Simulation summary

Q: What does r2SCAN meta-GGA give for Ga<sub>2</sub>AlAsTe<sub>3</sub>(20-1) (Cm)?
A: The surface energy per unit area is 0.44 J/m^2.

Task: estimate the r2SCAN meta-GGA result for zinc-blende BeS (F-43m).
Answer: magnetic moment per atom 0.00 μB/atom

Task: estimate the r2SCAN meta-GGA result for TiAlGe (Cmcm).
Answer: ΔE<sub>f</sub> -0.45 eV/atom

Q: What does a photodiode's simulation (drift-diffusion, with HSE06's gap and AMSET on r²SCAN's bands) give for Ho<sub>2</sub>S<sub>3</sub> (Pnma)?
A: The photodiode cut-off frequency is 3.42 GHz, the product of 3 dB bandwidth and QE is 3.42 GHz, the saturation photocurrent density is 273.8 A/cm² and the quantum efficiency η at λ = 355 nm is 100 %.

Q: What does r2SCAN meta-GGA give for ordered GeTe<sub>0.5</sub>S<sub>0.5</sub> (P2<sub>1</sub>/m)?
A: The mass per unit volume is 4.78 g/cm³ and the atomisation energy per atom is 3.32 eV/atom.

Task: estimate the r2SCAN meta-GGA result for orthorhombic perovskite PbRuO<sub>3</sub>(001) (Pnma).
Answer: vacuum work function 4.69 eV

Q: What does r2SCAN meta-GGA give for Ag<sub>2</sub>B<sub>2</sub>TeS<sub>3</sub> (C2)?
A: The mass per unit volume is 5.39 g/cm³, the E<sub>hull</sub> (compound itself excluded from the hull) is 145 meV atom⁻¹ and the atomisation energy per atom is 3.84 eV/atom.

Q: What does r²SCAN's bands fitted to HSE06's (with spin-orbit coupling) give for ThOTe (P4/nmm) (temperature: 600, bands: hse06, doping: 20)?
A: The E<sub>g</sub> used (HSE06+SOC, < 0 for band overlap) is 0.49 eV.

Task: estimate the r2SCAN meta-GGA result for Li<sub>2</sub>AuSn (F-43m).
Answer: ΔE<sub>f</sub> -0.55 eV/atom

Q: What does strained cells' stresses (r²SCAN+rVV10) give for Rb2HgSnSe4 (I-42m)?
A: The AMSET input longitudinal modulus is 43 GPa.

Q: What does r²SCAN, harmonic give for Li2MgSi (P-43m) (element: Li)?
A: The lowest Γ-point optical phonon frequency (r2SCAN, negative if imaginary) is 99 cm^-1, the highest zone-centre mode frequency from r²SCAN, neglecting LO–TO splitting is 425 cm^-1, the lowest cell-doubling phonon frequency (r2SCAN, negative if imaginary) is 90 cm^-1, the r2SCAN imaginary soft-mode frequency (most negative value, 0 if none) is 0 cm^-1, the maximum phonon energy ħω_max (r²SCAN) is 449 cm^-1 and the ⟨ω<sub>ph</sub>⟩ (r2SCAN) is 260 cm^-1.

Q: What does Boltzmann equation in r²SCAN give for M-GdNbO<sub>4</sub> (remark: without scattering by spins)?
A: The ratio of largest to smallest principal lattice thermal conductivity at 300 K from the phonon Boltzmann equation at the r²SCAN level is 1.35, the 300 K lattice thermal conductivity (LTC) in the lowest-κ direction from r2SCAN Boltzmann transport calculations is 3.88 W/(m·K), the mean κ<sub>lat</sub> at T = 300 K obtained by solving the phonon Boltzmann equation with r2SCAN force constants is 4.67 W/(m·K) and the average lattice thermal conductivity at 300 K for a grain size of 20 nm (r2SCAN) is 2.55 W/(m·K).

Q: What does r2SCAN meta-GGA give for Sr<sub>6</sub>BiO<sub>8</sub> (Fm-3m)?
A: The modulus of rigidity is 51 GPa and the Young's modulus is 128 GPa.

Q: What does G₀W₀@r²SCAN give for Pt3Si2 (Cmcm)?
A: The G0W0 electron lifetime at 2 eV is 12.8 fs, the inelastic mean free path (IMFP) of 2 eV electrons from G₀W₀ is 8.3 nm, the inelastic mean free path (IMFP) of 5 eV electrons from G₀W₀ is 2.1 nm, the G0W0 hole lifetime at 2 eV is 12.9 fs and the G0W0 hole inelastic mean free path at 2 eV is 3.3 nm.

Q: What does r2SCAN meta-GGA give for Ta3W2Os (Cmmm)?
A: The ΔE<sub>f</sub> is -0.28 eV/atom.

Task: estimate the r2SCAN meta-GGA result for YV<sub>3</sub>Co<sub>3</sub>Sn<sub>6</sub> (P6mm) (remark: the magnetic order is undecided).
Answer: largest local moment 1.50 μB, magnetization 0.00 T, magnitude of the spin polarization at the Fermi level 0.00 % and energetic preference for ferromagnetism over the lowest-lying alternative ordering -2 meV per magnetic atom

Q: What does r²SCAN+rVV10 give for AgIn5S8 (R-3m)?
A: The magnetic moment per atom is 0.00 μB/atom.

Q: What does r2SCAN meta-GGA give for CaAgSn (P-6m2)?
A: The ΔE<sub>f</sub> is -0.56 eV/atom.

Q: What does DD-r²SCANH give for DyCu3S3 (R-3) (remark: 4f levels left out)?
A: The calculated energy band gap is 2.18 eV.
When DyCu3S3 (trigonal, P-3) is measured, the band gap is 1.6 eV (conductivity).

Q: What does r2SCAN meta-GGA give for ordered TiSn<sub>0.5</sub>Si<sub>1.5</sub> (C222<sub>1</sub>)?
A: The magnetic moment per atom is 0.00 μB/atom.

Task: estimate the HSE06+D3 result for In<sub>2</sub>GeTe (I-42d).
Answer: frequency of the highest optical mode at Γ calculated with the HSE06 hybrid functional, neglecting LO–TO splitting 259 cm^-1

Task: estimate the PBE0 result for Dy<sub>2</sub>O<sub>3</sub> (Ia-3) (remark: 4f moments left out).
Answer: magnetic moment per atom 0.00 μB/atom

Task: estimate the r²SCAN+rVV10 result for RbPSe<sub>3</sub> (P3<sub>1</sub>21).
Answer: compression modulus 18 GPa

Q: What does r²SCANh give for mullite-type Bi<sub>2</sub>Ga<sub>4</sub>O<sub>9</sub>?
A: The calculated E<sub>g</sub>^dir is 4.23 eV, the calculated fundamental gap including spin–orbit effects is 4.03 eV, the mass per unit volume is 7.20 g/cm³ and the E<sub>hull</sub> (compound itself excluded from the hull) is -24 meV atom⁻¹.
When Bi2Ga4O9 (Pbam) is measured, the band gap is 2.75 eV (powder).